Calculated properties

Formula & Space group & Case & observed & Theory & Remark & Result \\
\hline
rhombohedral GeSb$_{2}$Se$_{4}$ & R3m & atomically thin sheet, 1 layer & - & LDA & - & cleavage energy 0.3 J/m² \\
tetragonal LiSb & P4/mmm & H$_\text{i}^{×}$ center, 32-atom cell, Li-rich & - & LDA & doubtful & defect formation energy 0.4 eV \\
cubic Hf$_{4}$Ni$_{4}$Si$_{3}$Ge & P-43m & - & - & PBE & - & lattice constant a 5.802 Å \\
In4GaAlN6 & Cm & (010) surface, 5.1 Å film & - & PBEsol & - & electron affinity 4.6 eV \\
monoclinic Sn$_{2}$Si$_{4}$C$_{5}$Ge & Cm & V$_\text{C}^{×}$ center (site 4 of 5), 36-atom cell & - & r2SCAN & - & density of states within about 0.4 eV of the Fermi level 0.028 states/eV per atom \\
trigonal ordered SnSe$_{0.5}$S$_{1.5}$ & P-3m1 & atomically thin sheet, 1 layer & - & PBE+D3(BJ) & - & ionization potential 6.5 eV \\
orthorhombic In$_{2}$Ga$_{2}$As$_{3}$N & Fmm2 & - & - & PBE & - & volume 23 Å³ per atom \\
orthorhombic PtNiGe$_{2}$ & Pmc2$_{1}$ & (010) slab, 6.0 Å film & - & PW91 & - & density of states within about 0.2 eV of the Fermi level 0.615 states/eV per atom \\
WMo2C3 & P-6m2 & - & - & PBEsol & - & density of states within about 0.4 eV of the Fermi level 0.212 states/eV per atom \\
monoclinic WMoC$_{2}$S$_{2}$ & Cm & (010) slab, 5.6 Å film & - & PBE & - & calculated band gap 0.0 eV \\
Ga4Te2SeS & P3m1 & P substituting for S, 1 in 4 & - & PBE+D3(BJ) & - & lattice constant a 3.903 Å; lattice constant c 15.86 Å; mean distance from the doped site to its 3 nearest neighbours 2.392 Å; change in volume per atom -1.213 % \\
Mn2PtNi5 & P4/mmm & Cu substituting for Ni (next to 4 Mn and 8 Ni), 20% Cu & - & r2SCAN & - & lattice constant a 3.678 Å; lattice constant c 7.109 Å; mean distance from the doped site to its 12 nearest neighbours 2.544 Å; change in volume per atom 1.049 % \\
orthorhombic VW$_{3}$Si$_{8}$ & Immm & - & - & rev-vdW-DF2 & doubtful: it includes the strain energy of another functional's geometry & energy of formation -0.3 eV per atom \\
InGa2P2As & - & (100) film, about 8 Å thick (on the ordered crystal's own axes) & - & HSE06@PBE & - & electron affinity 3.6 eV \\
CSi3 & R3m & - & - & PBE+D4 & - & density of states within about 0.2 eV of the Fermi level 0.221 states/eV per atom; mean Fermi velocity 7.906 10⁵ m/s \\
orthorhombic hafnium pentatelluride (HfTe$_{5}$) & Cmcm & atomically thin sheet, 1 layer & - & PET-OMAD-S+D3(BJ) (machine-learned potential) & - & cleavage energy 0.6 J/m² \\
orthorhombic CrTiHfN$_{3}$ & Imm2 & (010) slab, 4.3 Å film & - & PBEsol & - & density of states within about 0.2 eV of the Fermi level 0.417 states/eV per atom; spin polarisation near the Fermi level 1.49 %; largest spin moment on one atom 2.424 μB \\
TiS3 & P21/m & Sc substituting for Ti, 25% Sc & - & r²SCAN+D3(BJ) & - & lattice constant a 5.033 Å; lattice constant b 3.409 Å; lattice constant c 8.919 Å; mean distance from the doped site to its 8 nearest neighbours 2.631 Å; change in volume per atom 3.286 % \\
theta-aluminum(III) oxide & - & (001) slab, 22.0 Å film & Al2O3 (phase not stated): mean surface energy 0.905 J/m² (face) & PW91 & doubtful: it includes the strain energy of another functional's geometry & surface energy 1.4 J/m² \\
trigonal Hg$_{3}$S$_{2}$Te & P3m1 & (11-20) slab, 8.8 Å film & - & HSE06 & - & calculated band gap 1.4 eV \\
rhombohedral Bi$_{2}$Te$_{2}$Se & R3m & atomically thin sheet, 2 layers & - & PBE+D3(BJ) & doubtful & ionization potential 5.6 eV \\
hP12-WB2 & P63/mmc & P substituting for B (site 2 of 3), 1 in 32 & - & PBE & - & lattice constant a 3.035 Å; lattice constant c 14.17 Å; mean distance from the doped site to its 3 nearest neighbours 1.864 Å; change in volume per atom 1.846 % \\
orthorhombic tridymite (silicon(IV) oxide) & C222$_{1}$ & - & volume 15.08 Å³/atom (diffraction) & SevenNet-0 (machine-learned potential) & - & volume 16 Å³ per atom \\
rhombohedral YSc$_{5}$In$_{2}$N$_{8}$ & R3m & C$_\text{N}$ center (site 7 of 8), 1 in 24 & - & r2SCAN & - & substitution energy 3.7 eV \\
rutile vanadium(IV) oxide & P4$_{2}$/mnm & (100) slab, 4.5 Å film & - & PBEsol & - & density of states within about 0.2 eV of the Fermi level 0.392 states/eV per atom; spin polarisation near the Fermi level 97.44 %; largest spin moment on one atom 0.764 μB \\
Sc$_{2}$BiO$_{4}$Br & - & (101)-oriented slab, about 7 Å thick (on the ordered crystal's own axes), with Se for the outermost O & - & HSEsol & - & calculated smallest direct gap 3.877 eV \\
Bi2InSbTe6 & - & neutral Te vacancy (next to 1 Bi and 2 Sb) in a sheet, 20-atom cell, from the pure elements & - & PBEsol+D3(BJ) & doubtful: it includes the strain energy of another functional's geometry & defect formation energy 1.3 eV \\
monoclinic WMoS$_{3}$Se & Cm & atomically thin sheet, 2 layers & - & PBE+D3(BJ) & doubtful & mean electron mass 0.80 electron masses \\
hexagonal trilithium antimonide & P6$_{3}$/mmc & - & a = 4.7, c = 8.31 Å (Na3As type) & PBEsol & - & lattice constant a 4.643 Å; lattice constant c 8.258 Å \\
tetragonal Cu$_{2}$InGaTe$_{4}$ & I-4 & Cu$_\text{Te}^{×}$ center, 32-atom cell, from the pure elements & - & PET-OMAD-S (machine-learned potential) & - & defect formation energy 2.6 eV \\
MgSbSe3 & R-3 & sheet, 2 layers & - & PET-MAD-S 1.6+D3(BJ) (machine-learned potential) & - & cleavage energy 0.3 J/m² \\
zinc-blende cadmium(II) selenide & F-43m & Mn$_\text{Cd}$ center, 1 in 16 & - & PBEsol & - & calculated gap between filled and empty levels 0.296 eV \\